Calculated properties

According to DFT (r2SCAN), WReOs2B2 (P3m1, #156) has an average volume per atom of 12 Å3/atom.
According to DFT (r2SCAN), Fe2IrP (I-4) has an average volume per atom of 13 Å3/atom.
According to r2SCAN+rVV10, NaN3 (I4/mcm, #140) has an average volume per atom of 12 Å3/atom.
At the r2SCAN+rVV10 level, CrSbTe3 (Pnma, #62) shows an average volume per atom of 29 Å3/atom.
According to r2SCAN0, high-pressure hexagonal Li2CO3 has an average volume per atom of 8 Å3/atom. In the lab, Li2CO3 (C2/c) shows a volume of 9.74 Å³/atom (diffraction).
According to r2SCAN+rVV10, RaHfBr6 (R-3, #148) has an average volume per atom of 35 Å3/atom.
According to DFT (r2SCAN), CsPd3Pb5 (P6/mmm, #191) has an average volume per atom of 30 Å3/atom.
At the r2SCAN+rVV10 level, HgBr2 (Cmc2_1, #36) shows an average volume per atom of 32 Å3/atom. Measurements on HgBr2 (Cmc21) find a volume of 32.73 Å³/atom (diffraction).